DFT results

PBEsol predicts that CaPdInGe (R3m) has an average volume per atom of 22.7 Å³/atom.
PBEsol gives Mg3ZnTi2Si2O12 (P1) an average volume per atom of 10.9 Å³/atom.
When SrAu3Ge (P4/nmm) is measured, the volume is 21.61 Å³/atom (173 K, diffraction). r2SCAN gives SrAu3Ge (P4/nmm) an average volume per atom of 22.1 Å³/atom.
HSE06 predicts that LiAlSe2 (I-42d) (-0.8% uniaxial strain along [100]) has an average volume per atom of 23.1 Å³/atom.
r2SCAN gives Ca2ZnSi (Fm-3m) an average volume per atom of 23.5 Å³/atom.
r2SCAN gives CaLaCuAsP (Cm) an average volume per atom of 25.0 Å³/atom.
PBEsol predicts that In2Ga2AsSb3 (P4mm) has an average volume per atom of 24.5 Å³/atom.
HSE06+D3(BJ) predicts that C4H10Se (P21) (at 4 GPa) has an average volume per atom of 7.4 Å³/atom.
r2SCAN predicts that CoPtSi (P4/nmm) (-0.75% uniaxial strain along [001]) has an average volume per atom of 12.6 Å³/atom.
SCAN+rVV10 predicts that Mg3N2 (P63/mmc) has an average volume per atom of 12.3 Å³/atom.
r2SCAN predicts that Hf2ZrN2 (R3m) (at 10 GPa) has an average volume per atom of 13.4 Å³/atom.
PBEsol gives Fe4Pt3Mn (Pmmm) an average volume per atom of 13.1 Å³/atom.
Experiment gives Ag3Sn (Pmmn) a volume of 18.49 Å³/atom (diffraction). optB88-vdW gives Ag3Sn (Imm2) an average volume per atom of 19.7 Å³/atom.
Experimentally, C3H20Cl2N2O5Pt (P-1) at ambient pressure has a volume of 9.32 Å³/atom (150 K, diffraction). r²SCAN+D3(BJ) predicts that C3H20Cl2N2O5Pt (P-1) (at 1 GPa) has an average volume per atom of 8.4 Å³/atom.
In experiments on Rb2UF6 (Cmcm), the volume is 17.70 Å³/atom (diffraction). LDA+U gives Rb2UF6 (P-62m) an average volume per atom of 15.7 Å³/atom.
In the lab, unstrained Ga2O3 (C2/m) shows a volume of 10.44 Å³/atom (273 K, diffraction). MACE-MPA-0 (machine-learned potential) gives α-Ga2O3 (+1.2% biaxial strain in the (10-10) plane) an average volume per atom of 10.1 Å³/atom.
HSE06 predicts that Rb2CdGeTe4 (I-42m) has an average volume per atom of 36.8 Å³/atom.
PBEsol predicts that PbMgSSe (R-3m) has an average volume per atom of 22.9 Å³/atom.
rVV10 gives C16H16N2S4 (P-1) (at 2 GPa) an average volume per atom of 9.5 Å³/atom.
r2SCAN gives Sc2OsNi (P4/mmm) an average volume per atom of 16.1 Å³/atom.
EAM (force field) gives CoPt2Cu5 (I4/mmm) an average volume per atom of 11.9 Å³/atom.
PBEsol gives BaYCuNiO5 (P4mm) an average volume per atom of 11.9 Å³/atom.
MACE-MPA-0 (machine-learned potential) gives BaCo3Cu2 (P6/mmm) an average volume per atom of 16.1 Å³/atom.
LDA predicts that C2H3As (Cmc21) has an average volume per atom of 11.7 Å³/atom.
PET-MAD-S 1.6 (machine-learned potential) gives Au3Ge (Pmmn) (remark: doubtful: it relaxed to a cell whose proportions differ from the given one's by over 8%) an average volume per atom of 17.6 Å³/atom.
PET-OMat-S (machine-learned potential) predicts that ScMo2AlIn3 (Cmmm) (Cmmm order with 25% unlike pairs) has an average volume per atom of 19.5 Å³/atom.
rigid-ion Morse (force field) gives SiGe5O12 (Cm) (at 4.5 GPa) an average volume per atom of 13.2 Å³/atom.
PET-MAD-S 1.6 (machine-learned potential) gives V2PdHgS4 (P312) an average volume per atom of 17.0 Å³/atom.
PBEsol gives InAl5As3P3 (P3m1) an average volume per atom of 22.4 Å³/atom.
PBEsol gives LiGe6 (Cmcm) an average volume per atom of 21.6 Å³/atom.
GFN1-xTB (tight binding) predicts that SnPt3S4Se4 (P3m1) has an average volume per atom of 17.5 Å³/atom.
PBEsol predicts that Ga3AsTe3 (R3m) (at 3 GPa) has an average volume per atom of 23.6 Å³/atom.